Ag8Al3 [C2/m], neutral Al-on-Ag antisite (site 3 of 4), 33-atom cell by PBEsol => density of states within about 0.4 eV of the Fermi energy 0.260 states/eV per atom
TaZr2CrC4 [Cmmm, orthorhombic], neutral Cr-site vacancy, supercell of 32 atoms by PBEsol+DMFT => max. long-lived d moment (PM state) 1.947 Bohr magnetons, largest instantaneous d-shell magnetic moment 2.576 Bohr magnetons
Sr3Pt4Ga7 [P-1], Zn substituting for Pt (5-fold site), 1 in 8 by HSE06 => substitution energy E_sub 1.85 eV
α-MoB2 [P6/mmm], (11-20) surface, 4.5 Å film by LDA => calculated bandgap 0.00 eV; vs experiment: bulk MoB2 (hexagonal, P6/mmm): band gap = 0 eV (metallic, no gap)
orthorhombic cadmium diphosphide by TASK => calculated largest gap near EF 2.169 eV, calculated gap between the highest occupied and lowest unoccupied levels 2.169 eV; vs experiment: CdP2 (P43212): band gap = 2.02 eV (single crystal, 293 K)
ZnAgTi4, (110) slab, ~8 Å thick, outermost Ag replaced by Au by HSEsol => calculated bandgap 0.00 eV
Fe3Pt2Ni5 [P4/mmm], (110) surface, 3.7 Å film by r2SCAN => spin polarisation near the Fermi level -67.74 %, highest spin magnetic moment among all atomic sites 3.396 Bohr magnetons
Ti3C2Si [P63/mmc, hexagonal] by HSEsol => density of states within about 0.4 eV of the Fermi energy 0.251 states/eV per atom
BeZnSi2As4 [I-4] by PBEsol => hole conductivity effective mass (directional harmonic mean) 0.202 m_0, Voigt–Reuss–Hill shear modulus 50.49 GPa, Hill-averaged Young's modulus 124.7 GPa, elastic tensor component C11 125.9 GPa, elastic tensor component C12 53.66 GPa, elastic tensor component C13 54.95 GPa
Nb3Se2 [I4/mmm, tetragonal], 2D form, 1-layer by TM => work function Φ 3.95 eV
In2BaS2Se2 [Cccm, orthorhombic], P incorporated on the S sublattice, on 1 of 8 sublattice sites by SCAN+rVV10 => calculated gap between the highest occupied and lowest unoccupied levels 0.875 eV
Cd2IrSr2 [C2/m, monoclinic] by r2SCAN (remark: doubtful: the k-mesh, or the interpolation on it, may be too coarse) => unit cell dimension a 11.56 angstrom, lattice constant b 4.402 angstrom, c-axis lattice parameter 12.06 angstrom
ZnCuPt2 [R-3m, rhombohedral], neutral Pt-site vacancy, supercell size: 36 atoms, reference: pure elements by PBEsol (remark: doubtful: it relaxed to a cell whose proportions differ from the given one's by over 8%) => formation enthalpy 1.74 eV
Sc5GeSe5 [C2/m, monoclinic], (1 0 0) slab, t_film = 11.4 Å by HSE06 => calculated bandgap 0.00 eV
Al3Cu4 [R-3, rhombohedral], neutral Cu antisite on the Al site, supercell of 28 atoms by r2SCAN => mean radial shift ⟨Δr⟩ of the defect's first neighbours (negative if inward) -0.010 angstrom, maximum host-atom displacement Δr_max 0.075 angstrom
cubic antiperovskite SnSr3O by r2SCAN => Voigt–Reuss–Hill shear modulus 38.79 GPa, Hill-averaged Young's modulus 91.90 GPa, elastic tensor component C11 94.62 GPa, elastic tensor component C12 25.52 GPa, elastic tensor component C44 41.91 GPa, Poisson's ratio (Hill) 0.184
AgRb2Br3 [Pnma, orthorhombic], neutral Br-site vacancy (site 2 of 3), supercell size: 48 atoms, reference: pure elements by LDA (remark: doubtful: it includes the strain energy of another functional's geometry) => formation enthalpy 4.04 eV
Zn2SnCs2Te4 [C2/m, monoclinic] by PBEsol => transverse acoustic velocity vT in polycrystalline form 1.579 km/s, θD from the mean sound velocity 160.2 K
Cu4PtNb [F-43m, cubic], neutral Cu-site vacancy, supercell of 24 atoms by PBEsol (remark: doubtful: the average over energy may be far from the value at the Fermi level itself, and can even change the other way) => density of states within about 0.4 eV of the Fermi energy 0.465 states/eV per atom
AlPd4 [P213, cubic], (0 0 1) slab, t_film = 9.9 Å by HSE06 => work function Φ 4.53 eV
Al3Ga5P3As5 [P3m1, trigonal], Si incorporated on the Ga sublattice (site 1 of 5), on 1 of 15 sublattice sites by PBEsol => substitution energy E_sub 1.31 eV
Al2GaAg3 [Pmmn, orthorhombic], (0 1 0) slab, t_film = 8.7 Å by HSE06 => calculated bandgap 0.00 eV
HfTa2MoC4 [C2/m], (010) surface, 6.3 Å film by PBEsol => density of states within about 0.2 eV of the Fermi energy 0.382 states/eV per atom
Al4InAu3Ca2 [P-4m2, tetragonal], neutral In antisite on the Au site (5-fold site), supercell of 30 atoms by rMS-RPBEl => density of states within about 0.4 eV of the Fermi energy 0.394 states/eV per atom